According to DFT-r2SCAN, IrMo$_{3}$B$_{3}$ [No. 63] has a Mo-4d N(E$_{F}$) per eV per Mo atom of 0.85, an Ir-5d N(E$_{F}$) per eV per Ir atom of 0.63 and a B-2p N(E$_{F}$) per eV per B atom of 0.094.

At the DFT-r2SCAN level, uranyl pyrovanadate (U$_{2}$V$_{2}$O$_{11}$) [No. 14] shows a cell volume per atom of 16.1 Å3/atom. When it is measured, the volume is 15.70 Å³/atom (diffraction).

At the r2SCAN+rVV10 level, Po$_{2}$Se$_{3}$ [No. 12] shows a d$_{NN}$(Po–Se) of 2.88 Å.

At the DFT-r2SCAN level, ordered Hf$_{0.5}$Zr$_{0.5}$Rh [No. 63] shows a bandwidth of hyperbolic dispersion of 0.00 eV and an avg. Im ε$_{inter}$ for λ from 800 to 2500 nm of 35.

According to r2SCAN+rVV10, Cs2HgBe2I6 [P-1] has an EFG V$_{zz}$ (Cs) of -2.79 ×10²¹ V/m², a η of the EFG at Cs of 0.44, an absolute value of eQV_zz/h at the cesium nucleus of 0.232 MHz, a highest Cs NQR frequency of 0.049 MHz, an EFG V$_{zz}$ (Be) of -0.26 ×10²¹ V/m² and a η of the EFG at Be of 0.80.

At the r2SCAN+rVV10 level, Al2SbP [P-4m2] shows a density-of-states mass of conduction electrons of 0.35 m_e, an effective density of states in the conduction band at room temperature of 5.1e+18 per cm³, an energy separation between the two lowest conduction bands of 0.76 eV, an effective hole mass of 0.35 m_e, an effective hole mass for density of states calculations of 1.2 m_e and an effective density of states in the valence band at room temperature of 3.3e+19 per cm³.

At the DFT-r2SCAN level, SrCaMg6 [Amm2] shows a spectral reflectance R(λ) at 450 nm of 73 %, a spectral reflectance R(λ) at 550 nm of 80 %, a spectral reflectance R(λ) at 633 nm of 82 % and a spectral reflectance R(λ) at 650 nm of 82 %.

According to DFT-r2SCAN, IrCdAsO$_{6}$ [No. 163] has an EFG V$_{zz}$ (O) of -9.73 ×10²¹ V/m², a η of the EFG at O of 0.58, an absolute value of eQV_zz/h at the oxygen nucleus of 6.03 MHz and a highest O NQR frequency of 1.71 MHz.

According to DFT-r2SCAN, SnPd$_{2}$U$_{2}$ [No. 127] has a number of electrons in occupied 6d states per U atom of 2.5, a DOS-weighted average of E − E$_{F}$ over occupied U 6d states of -2.70 eV, a number of electrons in occupied 5f states per U atom of 3.0, a DOS-weighted average of E − E$_{F}$ over occupied U 5f states of -0.53 eV, a number of electrons in occupied 4d states per Pd atom of 9.1 and a DOS-weighted average of E − E$_{F}$ over occupied Pd 4d states of -3.81 eV.

At the DFT-r2SCAN level, In$_{5}$Pt$_{2}$La$_{4}$ [No. 10] (remark: metallic, and in good metals electrons carry most of the heat) shows a B/G of 2.43, a v$_{l}$ of 3.34 km/s, a v$_{t}$ of 1.72 km/s, a Debye sound velocity v$_{D}$ of 1.93 km/s, a characteristic Debye temperature Θ of 190 K and a minimum lattice thermal conductivity κ$_{min}$ of 0.41 W m⁻¹ K⁻¹.

At the DFT-r2SCAN level, CeAgO(AsO4) [C2/c] shows a heat of formation of -1.99 eV/atom.

At the DFT-r2SCAN level, ordered Ba$_{0.5}$Sr$_{0.5}$ZnSi [No. 164] shows an EFG V$_{zz}$ (Si) of -0.87 ×10²¹ V/m² and a η of the EFG at Si of 0.00.

According to DFT-r2SCAN, CoCuOS [No. 11] has an average Bader charge of Cu of 1.15 e, an average Bader charge of Co of 0.86 e, an average Bader charge of O of -1.08 e and an average Bader charge of S of -0.93 e.

At the r2SCAN+SOC level, GaSrAtO$_{6}$ [No. 163] shows a SOC-induced valence-band spin splitting of 0.00 meV, a k-linear spin-splitting coefficient of the valence band of 0.00 eV Å, a conduction-band spin splitting of 0.00 meV and a k-linear conduction-band spin-splitting coefficient of 0.00 eV Å.

According to DFT-r2SCAN, the 99Ru Mössbauer spectrum of Y5Ru [C2/m] has a Ru Mössbauer isomer shift with respect to ruthenium metal of -0.02 mm/s.

According to r2SCAN+rVV10, elemental iodine (I) [No. 71] has a heat of formation of 0.09 eV/atom.

At the r2SCAN+rVV10 level, BiCrSe3 [P21/m] shows a hole mass m$_{h}$ at 2 degrees from [10$\bar{1}$] of 0.30 m_e, a hole mass m$_{h}$ at 16 degrees from [101] of 1.1 m_e and a m$_{h}$* (∥ b) of 1.1 m_e.

At the DFT-r2SCAN level, CuBa$_{3}$Sb$_{2}$O$_{9}$ [No. 36] shows a modulus of rigidity (G) of 62.3 GPa, a modulus of elasticity of 160 GPa, a Poisson's ratio of 0.28, a mass per unit volume of 6.79 g cm⁻³, a bulk modulus B of 120 GPa and a universal anisotropy factor A$_{U}$ of 0.38.

At the r2SCAN+rVV10 level, C$_{21}$H$_{14}$FIO$_{2}$S [No. 2] shows a hull distance of 245 meV atom⁻¹, a cohesive energy E$_{c}$ of 5.22 eV/atom, a mass per unit volume of 1.85 g cm⁻³ and a SOC-corrected formation energy of -0.079 eV/atom.

At the DFT-r2SCAN level, IrHf$_{2}$N$_{2}$ [No. 139] shows a heat of formation of -1.57 eV/atom.

At the DFT-r2SCAN level, AgPd$_{2}$Hf$_{2}$ [No. 127] shows a heat of formation of -0.49 eV/atom.

According to DFT-r2SCAN, Al$_{2}$Fe$_{3}$Cr [No. 65] has a number of electrons in occupied 3d states per Cr atom of 5.2, a DOS-weighted average of E − E$_{F}$ over occupied Cr 3d states of -2.22 eV, a number of electrons in occupied 3d states per Fe atom of 6.8, a DOS-weighted average of E − E$_{F}$ over occupied Fe 3d states of -2.55 eV, a number of electrons in occupied 3p states per Al atom of 2.5 and a DOS-weighted average of E − E$_{F}$ over occupied Al 3p states of -3.98 eV.

At the r2SCAN+SOC level, Nb$_{3}$LaBa$_{3}$O$_{12}$ [No. 160] shows a SOC-induced valence-band spin splitting of 0.00 meV, a conduction-band spin splitting of 0.00 meV and a k-linear conduction-band spin-splitting coefficient of 0.09 eV Å.

At the DFT-r2SCAN level, In$_{2}$NiSr [No. 63] shows a bandwidth of hyperbolic dispersion of 0.00 eV and an avg. Im ε$_{inter}$ for λ from 800 to 2500 nm of 35.

At the DFT-HSE06 level, C6H6CaCl2N2O [Pc] shows a calculated electronic band gap of 4.79 eV.

At the DFT-r2SCAN level, Ga$_{2}$MgSc$_{3}$ [No. 123] shows a Sc-3d N(E$_{F}$) per eV per Sc atom of 0.88, a Ga-4s N(E$_{F}$) per eV per Ga atom of 0.006 and a Ga-4p N(E$_{F}$) per eV per Ga atom of 0.16.

At the DFT-HSE06 level, PaOsPO [P4/nmm] shows a calculated minimum direct energy gap of 0.58 eV, a calculated band-gap energy (incl. SOC) of 0.35 eV and a calculated lowest direct bandgap including spin-orbit interaction of 0.38 eV.

According to DFT-r2SCAN, CrCeS$_{3}$ [No. 62] has an effective mass of electrons of 0.59 m_e.

According to r2SCAN+rVV10, C$_{13}$H$_{14}$N$_{2}$O$_{6}$ [No. 1] has a d$_{NN}$(H–O) of 0.98 Å, a d$_{NN}$(H–N) of 1.03 Å, a d$_{NN}$(C–H) of 1.08 Å, a d$_{NN}$(C–O) of 1.22 Å, a minimum N–N interatomic distance of 1.29 Å and a d$_{NN}$(C–N) of 1.33 Å.

According to DFT-r2SCAN, YAG (Y3Al5O12) [Ia-3d] has an average Bader charge of Y of 2.26 e, an average Bader charge of Al of 2.57 e and an average Bader charge of O of -1.64 e.

According to DFT-HSE06, PmNd$_{2}$Li$_{3}$Se$_{6}$ [No. 12] (remark: 4f levels left out) has a calculated minimum direct energy gap of 2.69 eV.

At the DFT-r2SCAN level, Al$_{5}$PtZr [No. 123] shows a calculated band-gap energy (incl. SOC) of 0.00 eV.